Computed values

At the LDA level, beta-oxygen (O) (biaxial ε$_∥$ = -2%, (0001) plane) shows a largest single-site spin moment (m$_{max}$) of 0.567 μ_B, an E$_{strain}$ of 0.940 meV/atom and a mean biaxial stress (tension positive) of -0.568 GPa.
According to r2SCAN, In$_4$AlP$_4$Sb (R3m, #160) (-1% [0001] uniaxial strain) has a cell length a of 4.207 Å, a c-axis lattice parameter of 51.24 Å, a D$_{calc}$ of 4.643 g/cc, a ⟨d$_{NN}$⟩ of 2.521 Å, a min. P–1NN distance of 2.349 Å and a longest center-to-vertex distance in the P coordination polyhedron of 2.564 Å.
At the MACE-MPA-0 (machine-learned potential) level, Mn3Pt4In (I4/mmm) (remark: not the ground state; without LO-TO splitting) shows a top zone-centre optical mode of 239 cm⁻¹.
According to BEEF-vdW, Ca3Ni2O5 (Cmmm) has a theoretical band gap of 0.00 eV.
According to HSE06, NbRuCo (P6$_3$/mmc, #194) has a density of states within about 0.2 eV of the Fermi energy of 0.453 states/eV per atom, an isotropic shear modulus μ (Hill approximation) of 128.3 GPa, an E$_{Hill}$ of 333.6 GPa, a single-crystal elastic constant C11 of 494.0 GPa, a single-crystal elastic constant C12 of 199.2 GPa and a single-crystal elastic constant C13 of 163.3 GPa.
At the LDA (VWN) level, NbSe$_2$ (Pa$\bar{3}$, #205) (remark: doubtful: it includes the strain energy of another functional's geometry) shows an energy difference ΔE with respect to the trigonal prismatic 2H phase of 438.4 meV/atom.
According to LDA, Ga$_4$Al$_3$As$_7$ (C2, #5) (C2 ordering, 48% unlike pairs) has an E$_{form}$ of -0.40 eV/atom.
According to r2SCAN, Cs$_2$VBr$_4$I$_2$ (I4/mmm, #139) has a spin polarization ratio near the Fermi energy of 85.35 % and a largest single-site spin moment (m$_{max}$) of 1.291 μ_B.
According to PBEsol, Hf3FeRh2 (P4/mmm) (-1.2% biaxial strain in the (001) plane) has a density of states within about 0.2 eV of the Fermi energy of 0.710 states/eV per atom, a spin polarization ratio near the Fermi energy of 11.63 %, a largest single-site spin moment (m$_{max}$) of 0.238 μ_B and a mean biaxial stress (tension positive) of -2.272 GPa.
At the rev-vdW-DF2 level, SiSe$_2$ (P2$_1$/c, #14) shows a volume of 27.2 Å^3/atom. Measurements on SiSe2 (Ibam) find a volume of 28.28 Å³/atom (diffraction).
At the r2SCAN level, Cd$_4$GeSiO$_8$ (P2/m, #10) (remark: doubtful) shows a hole effective mass m$_h$* harmonically averaged over directions of 2.650 m0.
At the PBEsol level, BaZrO$_3$ (I4/mcm, #140) shows a static dielectric constant κ of 53.7. In experiments on BaZrO3 (cubic perovskite, Pm-3m), the static permittivity is 43.
According to mBEEF, CoRhNi10 (I4/mmm) has a density of states within about 0.4 eV of the Fermi energy of 0.998 states/eV per atom, a spin polarization ratio near the Fermi energy of -71.90 % and a largest single-site spin moment (m$_{max}$) of 2.083 μ_B.
At the SOGGA level, Ni$_2$FeCo (I$\bar{4}$m2, #119) (remark: doubtful: it includes the strain energy of another functional's geometry) shows an E$_{form}$ of -0.02 eV/atom.
At the PBE0 level, monoclinic GdNbO$_4$ (uniaxial ε_[010] = +2%, ε$_⊥$ = 0) (remark: doubtful: the k-points may have missed a band edge, or a crossing of bands) shows a theoretical band gap of 5.90 eV. In the lab, unstrained GdNbO4 (monoclinic fergusonite, C2/c) shows a band gap of 4.93 eV (powder, UV-vis diffuse reflectance).
At the r2SCAN+D3(BJ) level, C3H8ClNO4 (P21/c) (remark: doubtful) shows a hole effective mass m$_h$* harmonically averaged over directions of 5.225 m0.
At the SevenNet-0 (machine-learned potential) level, Ga$_3$Se$_3$S (R$\bar{3}$m, #166) (remark: without LO-TO splitting) shows a top zone-centre optical mode of 245 cm⁻¹.
At the HSE06 level, MgZn5STe3Se2 (Pm) shows a theoretical band gap of 1.97 eV.
At the PBEsol+D3 level, H5PCl2 (Imm2) (remark: without LO-TO splitting) shows a top zone-centre optical mode of 2245 cm⁻¹.
According to r2SCAN, Mg3VNi4 (R-3m) (on the lattice of Mg3VRh4) has a theoretical band gap of 0.00 eV.
At the HSE06 level, In$_3$Al$_3$As$_4$P$_2$ (Cm, #8) (external pressure of 1 GPa) shows a theoretical E$_g$ (direct) of 1.750 eV.
According to mBEEF, Mg$_2$Cd$_3$Se$_5$ (I$\bar{4}$m2, #119) has a theoretical E$_g$ (direct) of 2.016 eV.
At the r2SCAN level, Ca2MgTe3 (Immm) shows a hole effective mass m$_h$* harmonically averaged over directions of 0.388 m0, an isotropic shear modulus μ (Hill approximation) of 26.73 GPa, an E$_{Hill}$ of 66.32 GPa, an isotropic Poisson ratio (VRH) of 0.240 and a polycrystalline longitudinal sound velocity of 4.209 km/s.
At the rVV10 level, C$_8$H$_{16}$N$_2$O$_8$S$_2$ (P$\bar{1}$, #2) (-1.5% [001] uniaxial strain) (remark: doubtful: the cell isn't fully relaxed) shows a theoretical E$_g$ (direct) of 3.165 eV.